Computed values

| Formula | Symmetry | System | Theory | Remark | Result | measured |
|---|---|---|---|---|---|---|
| W2RuPd2Si4 | P3m1 | - | GGA-PBEsol | - | E_form -0.03 eV per atom | - |
| WC-type vanadium(IV) carbide | - | - | DFT-LDA | - | volume 8.9 Å^3/atom | VC (Fm-3m): volume = 9.14 Å³/atom (diffraction) |
| Ca3Mg2Li2P4 | P-3m1 | - | G0W0+BSE | - | reflectance (589 nm) 24.56 %; refractive index at 589 nm 2.965 | - |
| ordered SnS1.5Se0.5 | P-1 | - | DFT-LDA | - | reciprocal of the direction-averaged inverse hole effective mass 1.751 m_e | - |
| BaAgBiS3 | P21/m | - | r2SCAN0 | - | calculated minimum direct energy gap 2.863 eV | - |
| C5H4F2OS2 | C2/c | biaxially strained by +0.5% in the (100) plane | RS-DDH | - | calculated band gap 6.38 eV | - |
| AuSi4P2 | C2/m | - | HSE | - | volume 17.7 Å^3/atom | - |
| ordered SrTe0.25Se0.75 | I4/mmm | - | DFT-LDA | - | reciprocal of the direction-averaged inverse hole effective mass 0.378 m_e | - |
| C10H22MnN4O16P4 | P-1 | at 7.5 GPa | rVV10 | - | minimum optical phonon frequency ω_min at the Γ point (imaginary modes negative) 59.56 cm⁻¹ | - |
| Nb2CoZn | P4/mmm | - | HSE | - | calculated band gap 0.00 eV | - |
| carbon dioxide-III | Cmce | at 2 GPa | r2SCAN+D3(BJ) | - | CBM effective mass 1.32 m_e | - |
| La2Cu2AlGa5 | Amm2 | - | HISS | - | density of states N(E) averaged over approximately EF ± 0.2 eV 0.266 states/eV per atom | - |
| Ba2Mg4Ni2ZnCd | P4mm | - | AM05 | doubtful: it includes the strain energy of another functional's geometry | E_form -0.04 eV per atom | - |
| Lu3InC | Pm-3m | biaxially strained by +1.6% in the (110) plane | PET-OMat-S (machine-learned potential) | - | strain energy per atom 6.874 meV/atom; average in-plane stress (tensile positive) 3.064 GPa | - |
| BeZn4Se4Te | R3m | - | r²SCAN | - | volume 22.7 Å^3/atom | - |
| rock-salt scandium monoantimonide | - | - | SevenNet-0 (machine-learned potential) | - | bulk modulus 53 GPa | bulk modulus = 58 GPa (powder, synchrotron X-ray diffraction under pressure) |